## rhombohedral Sn4S7O (R3m)
DFT-r2SCAN results
Hill-averaged shear modulus GH: 32.72 GPa
Young's modulus (Voigt–Reuss–Hill average): 80.82 GPa
mixing energy relative to SnS2 and SnO2 in the Fd-3m structure: 26.31 meV atom⁻¹
Hill-averaged Poisson ratio: 0.235
vL (polycrystal): 4.627 km/s
shear sound speed (polycrystalline): 2.723 km/s

## stannite CZTS, substitutional cobalt on the copper site, substitution level 1/8
DFT-r2SCAN results
remark: doubtful: the moment doesn't fit the electron count, so bands are partly filled on this k-mesh
net μ_spin per cell: 2.37 μB
maximum spin magnetic moment on a single atom: 2.176 μB

## SrSb2O6 (C2/m)
PET-OMAD-S+D3(BJ) (machine-learned potential) results
cell volume per atom: 14.7 Å^3/atom
expt.: SrSb2O6 (P-31m): volume = 14.35 Å³/atom (294 K, diffraction)

## Ca3AuIn3SiGe (P-6)
optB88-vdW results
electronic density of states near the Fermi level (within about 0.4 eV): 0.239 states/eV per atom

## Au2SnSb2 (R-3m)
PET-OMat-S (machine-learned potential) results
elastic stiffness c11: 103.2 GPa
elastic stiffness c12: 51.30 GPa
elastic stiffness c13: 66.52 GPa
elastic stiffness c33: 70.20 GPa
elastic stiffness c44: 20.25 GPa

## monoclinic Ge5Se6 (C2/m), neutral germanium vacancy (site 1 of 3), calculated in a cell of 33 atoms
DFT-HSE06 results
electronic density of states near the Fermi level (within about 0.4 eV): 0.343 states/eV per atom

## AuPd2InSn2 (P-3m1), (10-10) surface, 15.9 Å film
DFT-HSE06 results
remark: doubtful: the cells may differ in a second way, such as a distortion that only some of them made, so their differences needn't come from the stated change
workfunction: 4.63 eV

## tetragonal Ca-Sc-Zn compound CaSc4Zn5 (P4/mmm), (110) surface plane, t_film = 7.1 Å
PET-OMAD-S (machine-learned potential) results
specific surface energy: 1.13 J/m^2